DFT results

Tl2LiInCl6 [P-3m1], -1% uniaxial strain along [0001] | PBE | mean transverse strain ε_trans: 0.003 %
AlInPt [F-43m, cubic], +1.2% equibiaxial strain in (001) | PBE | volume: 20.3 Å3/atom
LaTe2I2, sheet | HSE06@PBE | calculated bandgap energy: 1.76 eV
gallium phosphate [C2221, orthorhombic] | PBE | enthalpy of formation: -2.10 eV atom⁻¹; vs experiment: GaPO4 (trigonal, P3121): formation enthalpy = -1413 kJ/mol
NiPt7GeSi7 [Pm, monoclinic], [010] axis strained uniaxially by -2.4% | PBE | maximum distance from Si to its first-shell neighbors: 2.917 Å | mean transverse strain ε_trans: 0.886 %
MoSSe, 2D sheet | PBE | average in-plane Young's modulus of the sheet: 113.3 N/m
NbNi9Zn2 [P4/mmm] | rSCAN | maximum local spin moment: 0.493 Bohr magnetons
Sr2Co2Ge [Fdd2] | PBE | a-axis lattice constant: 9.678 Å | b-axis length: 15.29 Å | cell length c: 5.953 Å
ordered Sn0.25Si0.75 [Cmcm, orthorhombic], cell parameters taken from GeSi3 | r²SCAN | calculated bandgap energy: 0.27 eV
CdSnPbSe3 [I4mm, tetragonal] | PBE | electronic density of states near the Fermi level (within about 0.2 eV): 0.064 states/eV per atom
sodium bromide [Fm-3m, cubic], cell parameters taken from AgBr | HSE03 | calculated min. direct gap: 5.462 eV; vs experiment: unstrained NaBr (rock-salt, Fm-3m): band gap = 7.5 eV (approximate)
Fe2Co4InSi [R-3m], +2% biaxial strain in the (0001) plane | PBE | maximum local spin moment: 2.883 Bohr magnetons | elastic strain energy: 8.486 meV/atom | ⟨σ∥⟩ (tension positive): 6.106 GPa
AlCoRuNb [P4mm, tetragonal], -2.4% biaxial strain in (001), no Poisson relaxation | PBEsol (remark: without LO-TO splitting) | maximum zone-center phonon frequency (no LO-TO splitting): 398 cm^-1
NbRuBa2O6 [P4/mmm, tetragonal], [110] axis strained uniaxially by +3% | PBEsol | electronic density of states near the Fermi level (within about 0.2 eV): 0.338 states/eV per atom | DOS spin polarization near EF: -15.96 % | maximum local spin moment: 0.729 Bohr magnetons | elastic strain energy: 8.556 meV/atom | uniaxial stress (tension positive): 7.070 GPa
InB3N4 [C2/m] | rev-vdW-DF2 | volume: 10.6 Å3/atom
ordered Sn0.5Si0.5O2 [I-4, tetragonal], cell parameters taken from GeSiO4 | PBEsol | average nearest-neighbor distance: 1.684 Å | ⟨d⟩ from the Sn site to its 4 NNs: 1.942 Å
cubic perovskite lead titanate | MS2 | volume: 12.1 Å3/atom; vs experiment: PbTiO3 (P4mm): volume = 12.62 Å³/atom (298 K, diffraction)
GaCuBaP2 [I-4m2, tetragonal], [100] axis strained uniaxially by +0.5% | PBEsol | elastic strain energy: 0.156 meV/atom
vacancy-ordered double perovskite potassium hexabromostannate [Fm-3m, cubic] | PET-MAD-S 1.6 (machine-learned potential) | volume: 33.0 Å3/atom
ZrRuN2 [R-3m] | PET-OMAD-S (machine-learned potential) | volume: 10.4 Å3/atom
Ga2InPAs2 [Imm2, orthorhombic], -1% equibiaxial strain in (001) | PBEsol | directional harmonic mean hole mass ⟨1/mh*⟩⁻¹: 0.067 m_e | elastic strain energy: 1.655 meV/atom | ⟨σ∥⟩ (tension positive): -1.080 GPa
HfSnSi2O8 [C2, monoclinic] | SevenNet-0 (machine-learned potential) | volume: 21.3 Å3/atom
zinc-blende CdTe [F-43m] | r²SCAN | bulk modulus: 41 GPa; vs experiment: bulk modulus = 42.4 GPa (zincblende)
Ni3PdSi4 [Pm, monoclinic], [001] axis strained uniaxially by +2.4% | WC | electronic density of states near the Fermi level (within about 0.2 eV): 0.288 states/eV per atom
Al2Sc3YN6 [C2, monoclinic], +2% equibiaxial strain in (001) | r²SCAN | directional harmonic mean hole mass ⟨1/mh*⟩⁻¹: 0.419 m_e | elastic strain energy: 13.26 meV/atom | ⟨σ∥⟩ (tension positive): 9.306 GPa
ordered Cd0.5Zn0.5O [R3m, rhombohedral], +1% equibiaxial strain in (11-20) | PBE+D4 (remark: without LO-TO splitting) | maximum zone-center phonon frequency (no LO-TO splitting): 524 cm^-1
TiNa2O3 [C2/c, monoclinic], [001] axis strained uniaxially by -0.5% | r2SCAN0 | calculated bandgap energy: 6.12 eV
Ni5Lu [P6/mmm, hexagonal] | PBEsol | enthalpy of formation: -0.32 eV atom⁻¹
NiCo7 [Pmm2, orthorhombic], +1.5% equibiaxial strain in (001) | LDA | calculated bandgap energy: 0.00 eV
RuBiO3 [Pm-3m, cubic] | PBEsol | a-axis lattice constant: 3.922 Å | theoretical density: 9.852 g/cm^3 | average nearest-neighbor distance: 2.124 Å
ordered W0.75Mo0.25Se1.25Te0.75 [P3m1, trigonal] | rev-vdW-DF2 (remark: doubtful: the gap is so narrow that the bands may be inverted) | me*: 0.71 m_e
ordered Sn0.125Si0.375Ge0.5 [Pmm2, orthorhombic], -4.5% equibiaxial strain in (001) | r²SCAN | maximum distance from Sn to its first-shell neighbors: 2.566 Å | relative change in the (001) interplanar spacing: 3.353 %